First-principles data

Q: What does B1WC give for BaCaCdP2 (space group No. 36)?
A: The theoretical smallest direct gap is 1.792 eV.

Task: estimate the HSE06 result for AgAlSe2 (space group No. 115) (under biaxial strain of +3% in the (001) plane, other dimensions fixed).
Answer: theoretical smallest direct gap 1.612 eV, median energy of the optical transitions 6.434 eV, energy relative to the unstrained cell 16.13 meV/atom and mean in-plane stress, positive in tension 3.223 GPa
In experiments on unstrained AgAlSe2 (I-42d), the band gap is 2.55 eV.

Q: What does r2SCAN give for TiSn4C5 (space group No. 156)?
A: The theoretical smallest direct gap is 1.742 eV.

Q: What does r2SCAN give for rhombohedral BiFeO3 (space group No. 161) (shear strain of +1.8% between the [0001] and [11-20] directions)?
A: The theoretical smallest direct gap is 1.949 eV.

Q: What does r2SCAN+D3(BJ) give for C2P2O6S2 (space group No. 15) (P = 6 GPa)?
A: The theoretical smallest direct gap is 1.974 eV.

Q: What does r2SCAN give for rock-salt MgS?
A: The theoretical smallest direct gap is 4.641 eV.

Q: What does HSE06 give for HfSi3C4 (space group Amm2)?
A: The theoretical smallest direct gap is 2.466 eV.

Q: What does LDA give for ordered Ba0.5Ca0.5AgTeF (space group No. 99) (in the unit cell of BaSrAg2Te2F2)?
A: The theoretical smallest direct gap is 1.280 eV.